Calculated properties

Q: What does SevenNet-0 (machine-learned potential) give for Pb4C3Ge in Cm?
A: The cell volume per atom is 21.7 A^3/atom.

Q: What does DFT-PBE give for C54 TiSi2 in Fddd?
A: The cell volume per atom is 14.2 A^3/atom.
In experiments on it, the volume is 14.14 Å³/atom (diffraction).

Q: What does DFT-r2SCAN give for GaCsO2 in Fd-3m (pressurized to 10 GPa)?
A: The cell volume per atom is 17.1 A^3/atom.

Q: What does MACE-MPA-0 (machine-learned potential) give for V2NaS4 in P2/m?
A: The cell volume per atom is 19.1 A^3/atom.

Q: What does PET-MAD-S 1.6 (machine-learned potential) give for Hf4CN2 in I-4m2 (biaxially strained by -1.6% in the (100) plane)?
A: The cell volume per atom is 13.2 A^3/atom.

Task: estimate the PBEsol+D3(BJ) result for NaAs in P2_12_12_1.
Answer: cell volume per atom 22.2 A^3/atom

Q: What does MACE-MPA-0 (machine-learned potential) give for O2-CoLiO2 (biaxially strained by -2.25% in the (0001) plane)?
A: The cell volume per atom is 8.3 A^3/atom.
In the lab, unstrained CoLiO2 (R-3m) shows a volume of 8.06 Å³/atom (diffraction).

Task: estimate the DFT-r2SCAN result for HgSr in Pm-3m.
Answer: cell volume per atom 31.4 A^3/atom
In the lab, it shows a volume of 30.93 Å³/atom (diffraction).